DFT results

formula & space group & case & expt. & method & remark & calculated band gap [eV] \\
\hline
Ag2 K1 P1 S4 & I$\bar{4}$2m & - & band gap 2.92 eV (powder, optical absorption edge) & HSE06@PBE & - & 2.37 \\
C$_{10}$H$_6$O$_6$ & C2/c & P = 3 GPa & - & vdW-DF & - & 2.33 \\
Pt6AgAu & P4/mmm & +3% biaxial strain in the (001) plane & - & HSE06 & - & 0.00 \\
Fe1 Ga1 O3 & P6$_3$/mmc & ++−− spin pattern & Fe1 Ga1 O3 (Pna21): band gap 2.7 eV (approximate value, photocatalyst sample) & PBEsol & doubtful: the gap is so narrow that the bands may be crossed or inverted & 0.08 \\
Ne & Im$\bar{3}$m & - & Ne (Fm-3m): band gap 21.7 eV (exciton series limit in absorption and reflection) & revPBE0 & - & 15.78 \\
Br4 Cl2 Cs1 Li1 Te1 & C2 & - & - & DD-r2SCANH & - & 4.39 \\
cubic LaAlO3 & Pm-3m & - & LaAlO3 (amorphous): band gap 5.6 eV & HSE06 & - & 4.88 \\
Cl7 Fe1 Te1 & P1 & P = 4 GPa & - & LDA & - & 0.84 \\
Ga4 Pd1 Sc5 & P4/mmm & - & - & HSE06 & - & 0.00 \\
Xe & Im$\bar{3}$m & - & Xe (Fm-3m): band gap 9.28 eV (experimental value quoted from Haensel et al.) & DSH & - & 10.31 \\
Co4 Ge6 Hf1 & I$\bar{4}$2m & ε_[110] = +1%, uniaxial & - & vdW-DF2 & - & 0.00 \\
Se2 Ta1 Te2 Zr1 & P$\bar{3}$m1 & P = 1.5 GPa & - & HSE06+D3(BJ) & - & 0.00 \\
Co3 Fe1 Ni6 Pd4 & Pm & - & - & r2SCAN & - & 0.00 \\
Hf1 In5 Rh1 & P4/mmm & - & - & PBEsol+DMFT & - & 0.00 \\
C1 Se2 & Cmce & P = 0.5 GPa & - & HSE06+D3 & - & 2.94 \\
ordered La$_2$Ti$_{0.5}$Zr$_{0.5}$O$_5$ & Amm2 & - & - & vdW-DF-cx & - & 3.21 \\